{"formula": "TlNaCu2Se2", "sg": "No. 164", "case": "constrained to the KNaCu2Se2 lattice", "xc": "LAK", "calculated direct gap Eg,dir [eV]": 0.778}
{"formula": "InAl3N3As", "sg": "No. 6", "xc": "hybrid DFT (HSE06)", "cell volume per atom [Å^3/atom]": 14.0}
{"formula": "TiMo3Se2Te6", "sg": "P3m1", "case": "+2% uniaxial strain along [1-100], other dimensions held", "xc": "r2SCAN+rVV10", "calculated bandgap energy [eV]": 0.00}
{"formula": "AlB4N5", "sg": "No. 160", "xc": "r2SCAN-L", "conduction-band effective mass [m_e]": 0.51}
{"formula": "AuAgAl2", "sg": "No. 123", "xc": "PET-OMat-S (machine-learned potential)", "cell volume per atom [Å^3/atom]": 17.0}
{"formula": "Pt2CuAl2", "sg": "No. 156", "case": "constrained to the Ni2CuAl2 lattice", "xc": "DFT (PBEsol)", "density of electronic states g(E) within roughly 0.2 eV on either side of the Fermi level [states/eV per atom]": 0.398, "isotropically averaged Drude plasma energy [eV]": 6.724, "ωp (basal plane) [eV]": 7.509, "c-axis Drude plasma frequency [eV]": 4.783, "directionally averaged resistivity–mean free path product [10⁻¹⁶ Ω m²]": 9.060, "bulk resistivity × MFP, basal plane [10⁻¹⁶ Ω m²]": 7.544}
{"formula": "Pt6InGe", "sg": "No. 123", "xc": "hybrid DFT (HSE06)", "remark": "without LO-TO splitting", "top zone-centre optical mode [cm-1]": 192}
{"formula": "BaLaPd2Sb2", "sg": "No. 164", "xc": "PET-OMat-S (machine-learned potential)", "cell volume per atom [Å^3/atom]": 28.3}
{"formula": "Sc6YN7", "sg": "No. 139", "xc": "N12", "calculated bandgap energy [eV]": 0.00}
{"formula": "La3Au3SbAs2H3", "sg": "No. 146", "xc": "hybrid DFT (HSE06)", "a-axis length [Å]": 7.657, "lattice constant c [Å]": 13.78, "mass density [g/cm³]": 9.132, "mean nearest-neighbour distance [Å]": 2.187}
{"formula": "Cu2HgSnSe3Te", "sg": "Cm", "case": "-1.5% biaxial strain in the (010) plane", "xc": "DFT (PBEsol)", "remark": "without LO-TO splitting", "top zone-centre optical mode [cm-1]": 222}
{"formula": "hexagonal ZrO", "sg": "No. 189", "case": "uniaxial [1-100] strain of -0.8%", "xc": "PET-MAD-S 1.6 (machine-learned potential)", "cell volume per atom [Å^3/atom]": 12.9, "experiment": "unstrained ZrO (Fm-3m): volume 12.33 Å³/atom (diffraction)"}
{"formula": "Ca4CdCuO6", "sg": "No. 12", "xc": "DFT (PBEsol)", "total magnetic moment per atom [μB/atom]": 0.08}
{"formula": "ordered Na0.5Li1.5Se", "sg": "No. 115", "xc": "MACE-MPA-0 (machine-learned potential)", "formation energy from the elements [eV/atom]": -1.18}
{"formula": "Hf3Zr3C", "sg": "No. 1", "xc": "DFT (r2SCAN)", "cell volume per atom [Å^3/atom]": 20.7}
{"formula": "Mo4W5", "sg": "No. 164", "case": "[1-100]–[0001] shear strain: +3%", "xc": "EAM (force field)", "energy relative to the unstrained structure [meV/atom]": 6.496, "shear stress τ [GPa]": 4.367}
{"formula": "zinc-blende HgSe", "sg": "No. 216", "case": "biaxially strained by -2% in the (110) plane", "xc": "Stillinger-Weber (force field)", "remark": "without LO-TO splitting", "top zone-centre optical mode [cm-1]": 221, "experiment": "unstrained HgSe (F-43m): highest zone-centre phonon 133 cm⁻¹ (90 K, Raman scattering)"}
{"formula": "Ta4N3", "sg": "I4/mmm", "case": "+2.4% uniaxial strain along [001]", "xc": "r2SCAN+SOC", "density of electronic states g(E) within roughly 0.2 eV on either side of the Fermi level [states/eV per atom]": 0.265, "energy relative to the unstrained structure [meV/atom]": 10.64, "uniaxial normal stress (compression negative) [GPa]": 11.47}
{"formula": "MgMnCo2", "sg": "No. 123", "case": "biaxially strained by -1.5% in the (001) plane", "xc": "PET-OMat-S (machine-learned potential)", "remark": "without LO-TO splitting", "top zone-centre optical mode [cm-1]": 304}
{"formula": "SrMgZn2Ga2", "sg": "No. 164", "xc": "r2SCAN+SOC", "formation energy from the elements [eV/atom]": -0.34}
{"formula": "MnIn", "sg": "No. 191", "case": "uniaxial [11-20] strain of -1%", "xc": "SevenNet-0 (machine-learned potential)", "lowest optical-branch frequency at the BZ center (negative for an imaginary mode) [cm-1]": 42.53}
{"formula": "PdCuIn2", "sg": "No. 225", "xc": "MACE-MPA-0 (machine-learned potential)", "remark": "without LO-TO splitting", "top zone-centre optical mode [cm-1]": 128}
{"formula": "Be2Hg4Se5Te", "sg": "P3m1", "xc": "SG4", "cell volume per atom [Å^3/atom]": 25.5}
{"formula": "Au2Ag3", "sg": "Immm", "xc": "EAM (force field)", "remark": "without LO-TO splitting", "top zone-centre optical mode [cm-1]": 158}
{"formula": "ZnNbF6", "sg": "No. 149", "xc": "DFT (LDA)", "cell volume per atom [Å^3/atom]": 11.9}
{"formula": "Ni3Sb", "sg": "No. 139", "xc": "PET-OMat-S (machine-learned potential)", "Voigt–Reuss–Hill shear modulus [GPa]": 44.24, "polycrystalline Young's modulus (Hill) [GPa]": 121.8, "elastic stiffness coefficient c11 [GPa]": 215.5, "elastic stiffness coefficient c12 [GPa]": 125.4, "elastic stiffness coefficient c13 [GPa]": 152.2, "elastic stiffness coefficient c33 [GPa]": 192.4}
{"formula": "SrTl2O2", "sg": "No. 166", "xc": "rev-vdW-DF2", "remark": "doubtful: two programs disagree under rev-vdW-DF2", "lattice thermal conductivity parallel to c (300 K) [W/mK]": 0.691}
{"formula": "CaNiCN", "sg": "No. 129", "xc": "DFT (r2SCAN)", "phonon-limited basal-plane resistivity at 300 K [μΩ cm]": 41.43, "c-axis electron-phonon resistivity at 300 K [μΩ cm]": 62.67, "electron-phonon mass enhancement parameter λ": 0.452, "electron mean free path (EMFP) at 300 K [nm]": 4.297}
{"formula": "Zr2Tl", "sg": "No. 139", "xc": "DFT (r2SCAN)", "lowest optical-branch frequency at the BZ center (negative for an imaginary mode) [cm-1]": 117.1}
{"formula": "Zn5SeTe4", "sg": "R3m", "xc": "PET-OMat-S (machine-learned potential)", "remark": "without LO-TO splitting", "top zone-centre optical mode [cm-1]": 210}
{"formula": "ScSb3Ga4O12", "sg": "P2", "xc": "hybrid DFT (HSE06)", "remark": "doubtful: the cell and its end members may not have kept one structure", "E_mix (ref. ScGaO3 and SbGaO3, both Pcca) [meV/atom]": 17.21}
{"formula": "Ta4Au", "sg": "I4/m", "case": "-1% biaxial strain in the (110) plane", "xc": "DFT (PBEsol)", "cell volume per atom [Å^3/atom]": 17.4}